Simulation summary

| Crystal | Symmetry | System | Method | Remark | Result | measured |
|---|---|---|---|---|---|---|
| cubic CdS | #216 | - | SCAN | - | mean electron mass 0.15 electron masses | CdS (P63mc): electron mass 0.21 m_e (average weighted mass) |
| wurtzstannite Cu2ZnSnSe4 | - | - | PET-OMat-S (machine-learned potential) | - | energy of formation -0.4 eV per atom | Cu2ZnSnSe4 (I-4): formation enthalpy -391.91 kJ/mol (298 K, calorimetry from elements) |
| Nb2RuAg3 | P63/mmc | - | HISS | - | density of states within about 0.4 eV of the Fermi level 0.667 states/eV per atom; elastic constant C11 218.8 GPa; elastic constant C12 246.2 GPa; elastic constant C13 94.81 GPa; elastic constant C33 235.0 GPa; elastic constant C44 29.54 GPa | - |
| trigonal NaInHfF6 | #149 | - | DFT-PBEsol | doubtful | lattice constant c 5.499 Å | - |
| Sr3Bi2Se6 | R-3m | +1.2% uniaxial strain along [1-100] | r2SCAN+D3(BJ) | - | calculated smallest direct gap 0.931 eV | - |
| tetragonal Ta2Ni2Au | #127 | - | hybrid DFT (HSE06) | doubtful: it includes the strain energy of another functional's geometry | energy of formation -0.2 eV per atom | - |
| monoclinic LiAgBi2Se4 | #10 | - | PET-OMat-S (machine-learned potential) | - | lowest optical phonon at the zone centre (negative if imaginary) 36.89 cm⁻¹ | - |
| monoclinic SnHfSSe3 | #6 | - | rVV10 | - | shear modulus (Hill average) 15.48 GPa; Young's modulus (Hill average) 39.41 GPa; Poisson's ratio (Hill average) 0.273 | - |
| trigonal Sc2H2ClBr3 | #156 | - | rev-vdW-DF2 | - | calculated smallest direct gap 2.716 eV | - |
| Eu2H3Cl | P-3m1 | - | PBEsol+SOC | - | net moment 2.3 μB per atom | - |
| tetragonal CsO2 | I4/mmm | +1.2% biaxial strain in the (001) plane | DFT (r2SCAN) | - | volume 24 Å³ per atom | unstrained CsO2 (I4/mmm): volume 24.55 Å³/atom (diffraction) |
| cubic Cs2ScAgF6 | #225 | - | hybrid DFT (HSE06) | - | energy of formation -3.1 eV per atom | - |
| UAs | P63/mmc | started as NiAs type | DFT (LDA) | - | energy relative to the Pm-3m structure 47.19 meV/atom; Poisson's ratio (Hill average) 0.292; longitudinal speed of sound in a polycrystal 3.650 km/s; transverse speed of sound in a polycrystal 1.980 km/s; elastic Debye temperature 232.2 K | - |
| cubic Ag7Tl | #225 | - | hybrid DFT (HSE06) | - | energy of formation 0.0 eV per atom | - |
| Sc6SnGeSe4 | C2/m | - | DFT (r2SCAN) | - | volume 21 Å³ per atom | - |
| trigonal PtAgB2F8 | #164 | - | DFT-PBEsol | - | energy of formation -1.9 eV per atom | - |
| triclinic Ag3AuHg2O8 | #2 | [100] axis strained uniaxially by +1% | DFT (r2SCAN) | - | energy relative to the unstrained cell 0.312 meV/atom; uniaxial stress, positive in tension 0.909 GPa | - |
| MgSc3Ru6Ni2 | R3m | - | PET-OMat-S (machine-learned potential) | without LO-TO splitting | top optical phonon 315 cm⁻¹ | - |
| monoclinic Hf2MoSi2 | #12 | in the unit cell of Hf2FeSi2 | DFT (r2SCAN) | - | density of states within about 0.2 eV of the Fermi level 0.590 states/eV per atom | - |
| SrAl2SnO6 | P4/mmm | - | rigid-ion Morse (force field) | - | volume 10 Å³ per atom | - |
| monoclinic SnS | #11 | in the unit cell of SnSe | r2SCAN+rVV10 | - | hole mass (harmonic mean over directions) 0.295 m_e | unstrained SnS (orthorhombic, Pnma): hole mass 0.95 m_e (density-of-states) |
| cubic TiMnFePt | #216 | (001) biaxial strain, ε_∥ = +2.25%, ε_⊥ = 0 | rVV10 | - | density of states within about 0.2 eV of the Fermi level 0.483 states/eV per atom; mean Fermi velocity 2.988 10⁵ m/s; spin polarisation near the Fermi level 50.50 %; largest spin moment on one atom 3.444 μB; magnetocrystalline anisotropy (positive for an easy axis) -0.034 meV/atom; magnetocrystalline anisotropy per volume (positive for an easy axis) -0.370 MJ/m³ | - |
| orthorhombic ordered CdS0.75Se0.25 | #31 | - | r2SCAN0 | - | calculated band gap 2.9 eV | - |
| Al3N2As | Cmc21 | +0.75% biaxial strain in the (001) plane | PET-OMAD-S (machine-learned potential) | - | energy relative to the unstrained cell 1.415 meV/atom; mean in-plane stress, positive in tension 2.221 GPa | - |
| cubic Cu3Sb | #221 | - | PET-OMat-S (machine-learned potential) | - | longitudinal speed of sound in a polycrystal 3.949 km/s; transverse speed of sound in a polycrystal 1.358 km/s; elastic Debye temperature 187.7 K | - |
| monoclinic Al2TeS4 | #12 | [010], [100] shear strain component = +3% | DFT (LDA) | - | hole mass (harmonic mean over directions) 0.995 m_e | - |
| Y5Ti3N8 | R-3m | +1.6% uniaxial strain along [1-100] | hybrid DFT (HSE06) | - | density of states within about 0.4 eV of the Fermi level 0.225 states/eV per atom; energy relative to the unstrained cell 3.453 meV/atom; uniaxial stress, positive in tension 5.553 GPa | - |
| rhombohedral CdSc2SnO6 | #146 | - | DFT-PBEsol | - | energy of formation -2.5 eV per atom | - |
| rhombohedral MnZrO3 | #161 | (0001) biaxial strain, ε = +0.75% | hybrid DFT (HSE06) | - | calculated band gap 4.5 eV | - |
| monoclinic Sr2MnN2O8 | #12 | - | hybrid DFT (HSE06) | - | density 3.673 g/cm³; mean distance to the nearest neighbour 1.603 Å; lattice constant a 11.54 Å; lattice constant b 4.937 Å; lattice constant c 6.285 Å; β of the conventional cell 102.8 ° | - |
| cubic CoRu2Sb | #225 | (111) biaxial strain, ε = +1% | hybrid DFT (HSE06) | - | calculated band gap 0.0 eV | - |
| orthorhombic Ag2SbInSe4 | #40 | - | EV93 | - | mean electron mass 0.35 electron masses | - |